{"compound": "diamond cubic silicon", "method": "spline MEAM (force field)", "volume per atom [Å^3/atom]": 20.0, "measured": "volume 20.02 Å³/atom (298 K, diffraction)"}
{"compound": "CaCuN", "space_group": "P63/mmc", "method": "LDA", "volume per atom [Å^3/atom]": 12.6}
{"compound": "wurtzite Si0.5Ge0.5", "space_group": "No. 186", "system": "-0.8% biaxial strain in the (0001) plane", "method": "Tersoff (force field)", "volume per atom [Å^3/atom]": 21.0}
{"compound": "w-boron arsenide", "method": "PBE", "volume per atom [Å^3/atom]": 13.9, "measured": "BAs (F-43m): volume 13.63 Å³/atom (diffraction)"}
{"compound": "wurtzite aluminum nitride", "system": "at 2 GPa", "method": "PBE", "volume per atom [Å^3/atom]": 10.5, "measured": "AlN (P63mc) at ambient pressure: volume 10.43 Å³/atom (diffraction)"}
{"compound": "body-centered cubic barium metal", "method": "PBE", "volume per atom [Å^3/atom]": 63.1, "measured": "volume 63.44 Å³/atom (300 K, diffraction)"}
{"compound": "rock-salt barium sulphide", "space_group": "No. 225", "system": "at 2 GPa", "method": "PBE", "volume per atom [Å^3/atom]": 31.8, "measured": "BaS (Fm-3m) at ambient pressure: volume 32.58 Å³/atom (diffraction)"}
{"compound": "B1 scandium antimonide", "system": "at 3 GPa", "method": "r2SCAN", "volume per atom [Å^3/atom]": 24.5, "measured": "ScSb (Fm-3m) at ambient pressure: volume 25.05 Å³/atom (diffraction)"}
{"compound": "S2SnZn", "space_group": "No. 115", "method": "r2SCAN", "volume per atom [Å^3/atom]": 25.6}
{"compound": "AlAu2Ti", "space_group": "No. 225", "method": "PBEsol", "volume per atom [Å^3/atom]": 16.2}
{"compound": "AuCuSn2", "space_group": "No. 164", "method": "PBE", "volume per atom [Å^3/atom]": 21.5}
{"compound": "Ba3MgS4", "space_group": "No. 221", "method": "PBE", "volume per atom [Å^3/atom]": 30.5}
{"compound": "boron nitride (BN)", "space_group": "No. 187", "method": "r²SCAN+D3(BJ)", "volume per atom [Å^3/atom]": 5.8, "measured": "BN (F-43m): volume 5.91 Å³/atom (diffraction)"}
{"compound": "ordered Mg0.5Zn0.5Te", "space_group": "No. 115", "system": "-1.5% biaxial strain in the (001) plane", "method": "PBE", "volume per atom [Å^3/atom]": 31.4}
{"compound": "antifluorite sodium telluride", "system": "-2.4% biaxial strain in the (001) plane", "method": "PBE", "volume per atom [Å^3/atom]": 32.0, "measured": "unstrained Na2Te (Fm-3m): volume 32.60 Å³/atom (diffraction)"}
{"compound": "lead titanium oxide (PbTiO3)", "space_group": "No. 99", "system": "+3% biaxial strain in the (001) plane", "method": "PBEsol", "volume per atom [Å^3/atom]": 12.6, "measured": "unstrained PbTiO3 (P4mm): volume 12.63 Å³/atom (diffraction)"}
{"compound": "AuLi3", "space_group": "No. 225", "method": "PBE", "volume per atom [Å^3/atom]": 15.8, "measured": "volume 15.64 Å³/atom (diffraction)"}
{"compound": "CNNaO", "space_group": "No. 160", "system": "+1% biaxial strain in the (11-20) plane", "method": "PBEsol", "volume per atom [Å^3/atom]": 14.4, "measured": "unstrained CNNaO (R3m): volume 13.93 Å³/atom (diffraction)"}
{"compound": "W", "space_group": "Im-3m", "method": "PW91", "volume per atom [Å^3/atom]": 16.2, "measured": "volume 15.85 Å³/atom (298 K, diffraction)"}
{"compound": "Ti", "space_group": "P6/mmm", "system": "-0.5% uniaxial strain along [1-100]", "method": "PBEsol", "volume per atom [Å^3/atom]": 16.4, "measured": "unstrained Ti (P63/mmc): volume 17.64 Å³/atom (diffraction)"}
{"compound": "Al2BGaN4", "space_group": "No. 121", "method": "PET-OMat-S (machine-learned potential)", "volume per atom [Å^3/atom]": 9.6}
{"compound": "gamma-cuprous chloride", "method": "PET-OMAD-S (machine-learned potential)", "volume per atom [Å^3/atom]": 18.5, "measured": "volume 19.90 Å³/atom (diffraction)"}
{"compound": "L12 PdAu3", "space_group": "Pm-3m", "method": "PET-OMAD-S (machine-learned potential)", "volume per atom [Å^3/atom]": 16.3}
{"compound": "vacancy-ordered double perovskite cesium hexachlorotungstate(IV)", "space_group": "No. 225", "method": "PBEsol", "volume per atom [Å^3/atom]": 28.9, "measured": "volume 29.87 Å³/atom (293 K, diffraction)"}